| compound | symmetry | system | theory | remark | result | experimental value |
|---|---|---|---|---|---|---|
| trigonal RuTlTeO6 | P312 | neutral interstitial copper atom, 27-atom supercell | HSE12 | - | net μ_spin per cell 4 μB; largest single-site spin moment (m_max) 1.196 μB | - |
| Ba2LaRuS5O | I4mm | - | DFT-PBEsol | not the ground state | magnetization M 0.22 μ_B/atom | - |
| Na2TiTeO6 | R-3 | (11-20) surface, 5.4 Å film | r2SCAN+D3(BJ)-ATM | - | E_surf 1.09 J m⁻² | - |
| hexagonal lithium carbonate | P63/mcm | neutral missing carbon atom, 36-atom supercell | mBEEF | - | calculated largest gap near EF 3.701 eV; calculated energy of the lowest unoccupied state relative to the highest occupied state 3.701 eV | undoped Li2CO3 (C2/c): optical gap 7.5 eV (roughly, between 7.1 and 7.6 eV by the onset's assumed shape, at 295 K, by reflection electron energy loss spectroscopy) |
| BTeS | P-1 | - | HSE06+D3 | - | volume 27.8 Å³/atom | - |
| Sc2PtPd | P4/mmm | - | DFT-HSE06 | - | density of states within about 0.4 eV of the Fermi energy 0.477 states/eV per atom | - |
| trigonal barium zinc oxysulfide | P3m1 | nitrogen at the oxygen position, substituted fraction x = 1/9 | vdW-DF-C09 | doubtful: it includes the strain energy of another functional's geometry | substitutional energy 5.02 eV | - |
| HfSi2 | C2/c | Ga substituting for Si (next to 4 Hf and 4 Si), 1 in 20 | vdW-DF2 | doubtful: it includes the strain energy of another functional's geometry | substitutional energy -0.15 eV | - |
| orthorhombic Ge3C | Imm2 | (100) face, thickness t = 9.3 Å | BEEF-vdW | - | density of states within about 0.2 eV of the Fermi energy 0.362 states/eV per atom | - |
| 6H-silicon carbide | P63mc | magnesium at the silicon position (site 3 of 3), substituted fraction x = 1/24 | SCAN+rVV10 | - | calculated largest gap near EF 0.689 eV; calculated energy of the lowest unoccupied state relative to the highest occupied state 0.210 eV | undoped SiC (6H, P63mc): band gap 3.03 eV (300 K) |
| Ba2HgSb2 | Cmc21 | neutral Hg-on-Ba antisite (7-fold site), 30-atom cell, from the pure elements | DFT-PBEsol | - | formation energy E_f 2.90 eV | - |
| hexagonal MnCuGa | P-6m2 | - | DFT-PBEsol | - | E_f -0.04 eV/atom | - |
| hexagonal molybdenum mononitride | P63/mmc | zirconium at the molybdenum position (site 1 of 2), substituted fraction x = 1/36 | r2SCAN+SOC | - | density of states within about 0.4 eV of the Fermi energy 0.383 states/eV per atom | - |
| tetragonal Cd2InVAs4 | I-4 | tungsten at the vanadium position, substituted fraction x = 1/4 | PBEsol+DMFT | - | largest local d moment surviving at long times in the paramagnet 0.336 μB; largest instantaneous d-electron local moment 1.858 μB | - |
| Pu2RuOsB8 | Amm2 | - | HISS | not the ground state | density of states within about 0.4 eV of the Fermi energy 0.084 states/eV per atom; spin polarization near the Fermi level 10.48 %; largest single-site spin moment (m_max) 4.469 μB | - |
| trigonal RhCo3Ni2 | P3m1 | (11-20) face, thickness t = 3.8 Å | DFT-PBEsol | - | E_vac − EF 4.60 eV | - |